Calculated properties

With DFT-HSE06, we obtain for Pb2HgS3 (space group C2/m) a calculated E$_{g}$ (direct) of 1.752 eV.
Calculations on VLiCdO$_{4}$ (space group Cmcm) (at a pressure of 5 GPa) with DFT-HSE06 yield a calculated E$_{g}$ (direct) of 4.521 eV.
Calculations on ilmenite-type LiNbO3 (space group R-3) (+3% shear strain between [1-100] and [11-20]) with DFT-HSE06 yield a calculated E$_{g}$ (direct) of 5.515 eV, a strain energy of 1.805 meV per atom and a shear stress component of 1.721 GPa. In the lab, unstrained LiNbO3 (R3c) shows a smallest direct gap of 4.12 eV (optical absorption).
With revTPSS, we obtain for ZnMgSi$_{2}$Sb$_{3}$P (space group P1) a calculated E$_{g}$ (direct) of 0.760 eV.
With DFT-r2SCAN, we obtain for IrRbSe$_{2}$ (space group P$\bar{3}$m1) a calculated E$_{g}$ (direct) of 1.439 eV.
With DFT-HSE06, we obtain for MgZn3O4 (space group P-4m2) (+3% biaxial strain in the (001) plane, other dimensions held) a calculated E$_{g}$ (direct) of 2.768 eV. In the lab, Mg0.25Zn0.75O (alloy, wurtzite, P63mc) shows a band gap of 3.8 eV (film, 300 K, optical absorption).
With DD-r2SCANH, we obtain for PbSn$_{2}$SiO$_{8}$ (space group C2/m) (with the lattice vectors of Sn$_{2}$GeSiO$_{8}$) a calculated E$_{g}$ (direct) of 4.262 eV.
With DFT-HSE06, we obtain for MoLa$_{6}$O$_{12}$ (space group R$\bar{3}$) (at a pressure of 4 GPa) a calculated E$_{g}$ (direct) of 3.727 eV.
Calculations on Pb3Sn3Se2Te4 (space group C2/m) (+3% biaxial strain in the (010) plane, other dimensions held) with r2SCAN0 yield a calculated E$_{g}$ (direct) of 1.315 eV.
With HSE06@PBE, we obtain for NaNCO (space group R3m) (at a pressure of 2.5 GPa) a calculated E$_{g}$ (direct) of 6.237 eV.
Calculations on Sc$_{2}$Sr$_{2}$O$_{5}$ (space group C2/m) with mBJ yield a calculated E$_{g}$ (direct) of 5.097 eV.
With AM05, we obtain for Sr2Ge4Sb3As (space group Cm) (remark: doubtful: the gap is so narrow that the bands may be crossed or inverted) a calculated E$_{g}$ (direct) of 0.139 eV.
With DSH, we obtain for AlInN$_{2}$ (space group R$\bar{3}$m) (under biaxial strain of +1.6% in the (11$\bar{2}$0) plane) a calculated E$_{g}$ (direct) of 3.200 eV. Experiment gives Al0.5In0.5N (alloy, wurtzite, P63mc) an optical gap of 2.56 eV (film, sputtered on sapphire, degenerate n-type 10^20-10^21 cm-3, Burstein-Moss shifted).
With DD-r2SCANH, we obtain for ZrKF$_{5}$ (space group Immm) a calculated E$_{g}$ (direct) of 12.84 eV.
Calculations on anticotunnite lithium oxide (under biaxial strain of -2.4% in the (001) plane) with AM05 yield a calculated E$_{g}$ (direct) of 6.058 eV.
Calculations on PbBrI (space group R$\bar{3}$m) (under biaxial strain of +2% in the (0001) plane) with revTPSS yield a calculated E$_{g}$ (direct) of 2.467 eV.
Calculations on K$_{2}$Rb$_{3}$I$_{5}$ (space group Immm) with DFT-HSE06 yield a calculated E$_{g}$ (direct) of 4.174 eV.
With vdW-DF3-opt1, we obtain for B$_{3}$As$_{2}$Sb (space group P$\bar{4}$m2) a calculated E$_{g}$ (direct) of 0.681 eV.
With DFT-HSE06, we obtain for CoSb2-type iridium pernitride (under biaxial strain of -2.4% in the (010) plane) a calculated E$_{g}$ (direct) of 2.031 eV, a strain energy of 35.23 meV per atom and a direction-averaged in-plane stress σ$_{ip}$ (positive for tension) of -27.49 GPa.
With HSEsol, we obtain for PNO (space group I212121) (-3% biaxial strain in the (010) plane) a calculated E$_{g}$ (direct) of 7.083 eV.
With DFT-HSE06, we obtain for CdSiN$_{2}$ (space group I$\bar{4}$2d) (at a pressure of 2 GPa) a calculated E$_{g}$ (direct) of 3.733 eV.
Calculations on Mg$_{4}$TeSe$_{3}$ (space group Pm$\bar{3}$m) (under biaxial strain of -2% in the (111) plane) with DFT-r2SCAN yield a calculated E$_{g}$ (direct) of 1.771 eV.
Calculations on AlGa$_{3}$P$_{2}$As$_{2}$ (space group R3m) with r2SCAN+D3(BJ)-ATM yield a calculated E$_{g}$ (direct) of 1.627 eV.
With r2SCAN+SOC, we obtain for SnLa$_{2}$SrO$_{6}$ (space group R$\bar{3}$) (-1.5% uniaxial strain parallel to [11$\bar{2}$0]) a calculated E$_{g}$ (direct) of 4.966 eV.